1. hexagonal rhenium diboride, uniaxially strained by +0.5% along [0001]: DFT (PBE) calculated bandgap 0.00 eV
2. TaHfC2 in P4/mmm: DFT (r2SCAN) lowest ω_opt(Γ) (< 0 if imaginary) 159.8 cm⁻¹, phonon-limited basal-plane resistivity at 300 K 19.95 micro-ohm cm, phonon-limited resistivity along the c axis at 300 K 14.55 micro-ohm cm, λ_e-ph 0.652, mean free path l_e of conduction electrons at 300 K 6.087 nm
3. ilmenite-type MgSnO3 in R-3: HSEsol calculated lowest direct bandgap 4.510 eV
4. TiAl3-type TaGa3: optB88-vdW average volume per atom 16.3 Å^3/atom; vs experiment: volume = 16.05 Å³/atom (diffraction)
5. TiAgAl2 in P4/mmm: DFT (PBE) lowest ω_opt(Γ) (< 0 if imaginary) 142.6 cm⁻¹
6. hexagonal diamond silicon, biaxially strained by +3% in the (0001) plane: DFT (r2SCAN) average volume per atom 21.2 Å^3/atom; vs experiment: unstrained Si (Fd-3m): volume = 20.02 Å³/atom (298 K, diffraction)
7. TiMoGe in R3m: DFT (PBE) density of states N(E) averaged over approximately E_F ± 0.2 eV 0.879 states/eV per atom, Fermi velocity averaged over the Fermi surface 1.850 10⁵ m/s
8. Al3PAs2 in I-4m2: DFT (LDA) elastic stiffness coefficient c13 60.12 GPa, elastic stiffness coefficient c33 118.2 GPa, elastic stiffness coefficient c44 56.72 GPa, polycrystalline Poisson's ratio ν (Hill average) 0.268, H_V (empirical estimate) 6.593 GPa, polycrystalline longitudinal sound velocity 6.391 km s⁻¹